Calculated properties

Task: estimate the evGW0 result for RbCaH<sub>3</sub> (rubidium calcium hydride) (Pm-3m).
Answer: theoretical band gap E<sub>g</sub> 6.66 eV

Task: estimate the r²SCAN+rVV10 result for CaGeP<sub>2</sub>S<sub>6</sub> (Pc).
Answer: formation energy from the elements -0.76 eV/atom

Task: estimate the r²SCAN+rVV10 result for PdInGaTe4 (I-4) (remark: without LO-TO splitting).
Answer: highest optical phonon frequency at Γ 216 cm^-1

Q: What does r²SCAN+rVV10 give for Ruddlesden–Popper Sr<sub>3</sub>Zr<sub>2</sub>O<sub>7</sub> (Cmc2<sub>1</sub>)?
A: The crystal density is 5.26 g/cm^3, the E<sub>compound</sub> − E<sub>competing</sub> phases is 11 meV/atom and the cohesive energy per atom is 6.69 eV/atom.

Task: estimate the r²SCAN+rVV10 result for AuBr<sub>2</sub>Cl (I4/mcm).
Answer: total magnetic moment per atom 0.00 μB/atom

Q: What does DFT (r2SCAN) give for KTlSe (Pnma)?
A: The largest principal effective mass of holes is 0.54 m_e, the splitting between the top two valence bands at the VBM is 0.77 eV, the closest approach in energy of the next band to the lowest conduction band in the vicinity of the CBM is 0.00 eV, the minimum VB1–VB2 splitting over states near the VBM is 0.60 eV, the magnitude of the exchange splitting of the conduction band edge is 0.00 eV and the absolute VBM offset between spin channels is 0.00 eV.

Task: estimate the DFT-PBEsol result for LiThH<sub>4</sub> (P4/mmm).
Answer: 300 K nanowire resistivity for a square cross section 8 nm on a side 43.7 μΩ-cm

Q: What does DFT (r2SCAN) give for Li<sub>2</sub>MgSnTe<sub>4</sub> (I-42m)?
A: The theoretical smallest valence-to-conduction band separation at the same k-point is 1.41 eV.

Task: estimate the isotropic Eliashberg theory in PBEsol result for A15 Nb<sub>3</sub>Si.
Answer: superconducting critical temperature T<sub>c</sub> from the isotropic Eliashberg equations 22.5 K
As measured, it has a superconducting temperature of 18 K (on a sample that was 50–70% A15 phase).

Task: estimate the PBEsol, quasi-harmonic to first order result for CaLaRu<sub>4</sub>Si<sub>4</sub> (P4/mmm).
Answer: PBEsol coefficient of linear thermal expansion (CLTE) at 300 K, averaged over the three axes 7.2 ×10⁻⁶ K⁻¹, mean linear CTE (300–1000 K, PBEsol) 7.8 ×10⁻⁶ K⁻¹, PBEsol Grüneisen parameter γ at 300 K 1.26 and (∂P/∂T)_V at 300 K from PBEsol 2.74 MPa/K

Q: What does DFT (r2SCAN) give for MgBe4S5 (P21)?
A: The theoretical band gap E<sub>g</sub> is 4.39 eV.

Task: estimate the DFT (r2SCAN) result for Ca<sub>3</sub>Ni<sub>7</sub>B<sub>2</sub> (R-3m).
Answer: total magnetic moment per atom 0.00 μB/atom

Q: What does DFT (r2SCAN) give for Li<sub>3</sub>SrAlTe<sub>4</sub> (Pnma)?
A: The crystal density is 3.93 g/cm^3 and the cohesive energy per atom is 3.31 eV/atom.

Q: What does hybrid DFT (HSE06) give for K<sub>3</sub>Cu<sub>3</sub>As<sub>2</sub> (R-3m)?
A: The theoretical band gap E<sub>g</sub> is 2.06 eV.

Q: What does DFT (r2SCAN) give for RbSbTe2 (R-3m)?
A: The mean atomic volume is 37.8 Å³ per atom.

Q: What does phonons alone in PBEsol, at 300 K give for LiPd<sub>4</sub>H<sub>3</sub> (I-4m2)?
A: The 300 K mean free path of conduction electrons is 13.5 nm.

Task: estimate the r²SCAN+rVV10, for the best-conducting or the mean polarisation result for SrMgZnTe (F-43m).
Answer: lowest plasmon energy for the most conductive or the average polarisation 11.88 eV

Task: estimate the DFT (r2SCAN) result for Ni2Si3 (P-3m1).
Answer: total magnetic moment per atom 0.00 μB/atom

Q: What does DFT (r2SCAN) give for Ca3P2 (P-3m1)?
A: The ε<sub>∞</sub> is 6.45, the lowest optical phonon frequency at Γ is 138 cm^-1, the maximum zone-center phonon frequency with LO-TO splitting is 353 cm^-1 and the average frequency ω<sub>avg</sub> of the polar lattice vibrations is 178 cm^-1.

Task: estimate the r²SCAN+rVV10 result for YAl<sub>3</sub>C<sub>3</sub> (R3m).
Answer: electron effective mass 0.51 m_e

Task: estimate the optB88-vdW result for GaAlSe2 (R3m).
Answer: mean atomic volume 25.3 Å³ per atom

Task: estimate the DFT (r2SCAN) result for BaPtBi (P6<sub>3</sub>/mmc).
Answer: formation energy from the elements -0.88 eV/atom

Task: estimate the hybrid DFT (HSE06) result for Sc(CN<sub>2</sub>)F (C2/m).
Answer: ε<sub>∞</sub> 3.18, lowest optical phonon frequency at Γ 98 cm^-1 and maximum zone-center phonon frequency with LO-TO splitting 2295 cm^-1

Q: What does DFT (r2SCAN) give for TaAl (P4/mmm)?
A: The rms electron velocity at the Fermi level is 7.14 10⁵ m/s.